| crystal | symmetry | case | functional | remark | result | lab value |
|---|---|---|---|---|---|---|
| MgTiRu$_{2}$ | P4/mmm | same cell size and shape as MgVRu$_{2}$ | r2SCAN | - | average nearest-neighbor distance 2.608 angstrom; ⟨d⟩ from the Ti site to its 8 NNs 2.579 angstrom | - |
| Pd$_{5}$Sn | R32 | - | r2SCAN+SOC | - | electronic density of states near the Fermi level (within about 0.2 eV) 0.578 states/eV per atom | - |
| Sc$_{2}$MnAgC | P4/mmm | +0.5% [001] uniaxial strain | PBEsol+DMFT | - | largest local d moment surviving at long times in the paramagnet 2.587 μB; max. instantaneous d moment 2.995 μB | - |
| YScAsTe | R3m | - | PET-OMat-S (machine-learned potential) | - | G$_{VRH}$ 43.07 GPa; VRH-averaged elastic modulus E 106.9 GPa; elastic stiffness constant C$_{11}$ 115.2 GPa; elastic stiffness constant C$_{12}$ 36.58 GPa; elastic stiffness constant C$_{13}$ 46.93 GPa; elastic stiffness constant C$_{33}$ 129.1 GPa | - |
| Sc4Pt4BiSb3 | P-43m | - | r2SCAN | - | hole eff. mass (directional harmonic avg.) 0.166 m_0; G$_{VRH}$ 57.16 GPa; VRH-averaged elastic modulus E 148.1 GPa; max. Γ phonon freq. (computed cell) 255.2 1/cm; energy relative to the composition-weighted average of ScPtSb and ScPtBi in their F$\bar{4}$3m forms 1.512 meV per atom; polycrystalline Poisson's ratio ν (Hill average) 0.295 | - |
| HfIrCuIn | F$\bar{4}$3m | - | HSE06 | - | B$_{0}$ 170 GPa | - |
| Cu$_{2}$AlBSe$_{4}$ | I$\bar{4}$ | - | r2SCAN | - | m$_{e}$* 0.16 m_0 | - |
| NbZr$_{2}$TiN$_{4}$ | Pmm2 | - | r2SCAN+SOC | - | calculated band gap E$_{g}$ 0.0 eV | - |
| BaHAt | P4/nmm | - | r2SCAN+rVV10 | - | V/N 30 Å³ per atom | - |
| Ba$_{2}$OsBiO$_{6}$ | R$\bar{3}$ | +0.75% [1$\bar{1}$00] uniaxial strain | MACE-MPA-0 (machine-learned potential) | not the ground state; without LO-TO splitting | maximum zone-center phonon frequency (no LO-TO splitting) 662 1/cm | - |
| GaAl3N4 | P-43m | - | GLLB-SC | - | calculated smallest valence-to-conduction band gap at the same k-point 5.478 eV | Al0.75Ga0.25N (alloy, wurtzite, P63mc): band gap 5.25 eV (film, 300 K, deep-UV photoluminescence) |
| Hf$_{2}$ZrS$_{4}$Te$_{2}$ | P3m1 | - | rVV10 | - | electronic density of states near the Fermi level (within about 0.2 eV) 0.270 states/eV per atom | - |
| IrNi$_{2}$InB | P4/mmm | - | MACE-MPA-0 (machine-learned potential) | - | V/N 13 Å³ per atom | - |
| Y$_{2}$SiTe | I4$_{1}$/amd | - | SCAN+rVV10 | doubtful: it includes the strain energy of another functional's geometry | E$_{form}$ -1.2 eV atom⁻¹ | - |
| Ca$_{2}$MnO$_{3}$ | Immm | same cell size and shape as Ca$_{2}$CuO$_{3}$ | PBEsol | without LO-TO splitting | maximum zone-center phonon frequency (no LO-TO splitting) 613 1/cm | - |
| Mg$_{2}$AuIn | Cmmm | - | PET-OMat-S (machine-learned potential) | - | E$_{form}$ -0.3 eV atom⁻¹ | - |